When Al2AsSb (space group P-4m2) (biaxially strained by -1.2% in the (001) plane) is calculated with r2SCANh, the theoretical energy gap is 1.52 eV. When H3F2 (space group P1) (at 6 gigapascals) is calculated with HSE06+D3(BJ), the theoretical energy gap is 10.86 eV. When InNb2C (space group R3m) is calculated with BEEF-vdW, the enthalpy of formation is -0.44 eV/atom. We ran MS-PBEl on InLu2Se (space group R-3m) and found that its theoretical energy gap is 0.00 eV. We ran hybrid DFT (HSE06) on CuPd2Ta (space group I4/mmm) and found that its minimum optical phonon frequency ω_min at the Γ point (imaginary modes negative) is 140.5 1/cm. We ran DFT (PBEsol) on GaNaAs (space group C2/m) and found that its minimum optical phonon frequency ω_min at the Γ point (imaginary modes negative) is 77.63 1/cm. Experimentally, Al2SrO4 (P21) has a volume of 13.71 Å³/atom (diffraction). When Al2SrO4 (space group C2) is calculated with DFT (PBEsol), the volume per atom is 13.7 Å^3/atom. We ran DFT (PBEsol) on CdCu2SiSeTe3 (space group Cm) and found that its elastic Debye temperature θD is 226.2 K. When FeAu2Cu (space group P4/mmm) is calculated with DFT (PBEsol), the longitudinal sound velocity vl (polycrystalline) is 3.923 km s⁻¹, the polycrystalline shear wave velocity is 1.682 km s⁻¹ and the elastic Debye temperature θD is 233.0 K. We ran DFT (PBEsol) on V3Ti2CN4 (space group P-6m2) and found that its minimum optical phonon frequency ω_min at the Γ point (imaginary modes negative) is 110.5 1/cm. When Ba6Se3TeS2 (space group C2/m) is calculated with AM05 (remark: doubtful), the me* is 0.43 m_e. We ran MACE-MPA-0 (machine-learned potential) on InPd3Ca2 (space group R-3m) (remark: without LO-TO splitting) and found that its maximum zone-center phonon frequency (no LO-TO splitting) is 217 1/cm.